evGW0 from r2SCAN predicts that BaGaAlSe4 [P4/nbm] has a least direct gap by evGW0 of 4.13 eV.
r2SCAN meta-GGA predicts that Fe₃InSn₂ [P6/mmm] has a shear modulus of 59 GPa and a Young's modulus of 148 GPa.
Experiment gives Ga2Se3 (Cc) a volume of 24.56 Å³/atom (diffraction). r2SCAN+rVV10 predicts that Ga₂Se₃ [R3̄m] has a volume of 21.7 Å³ per atom.
r2SCAN meta-GGA gives Sc₂PdIn [Fm3̄m] a net moment of 0.00 μB per atom.
r2SCAN meta-GGA predicts that the (101) surface of LiHgAsO₄ [I4̄] (remark: may be polar) has a surface energy of 0.47 J/m².
r2SCAN+rVV10 predicts that a neutral Hf vacancy in Cu₂HfSe₃ [C2/m] (Hf-rich regime) has a defect formation energy of 5.53 eV.
BEEF-vdW, on RPBE's structures predicts that the (001) surface of Ru5Ir3 [Pmm2] has an adsorption energy of H by BEEF-vdW of -0.36 eV, an adsorption energy of S by BEEF-vdW of -2.24 eV and an adsorption energy of H less that of S by BEEF-vdW of 1.88 eV.
r2SCAN meta-GGA gives LaGeS3 [P21/c] an energy of formation of -1.46 eV per atom.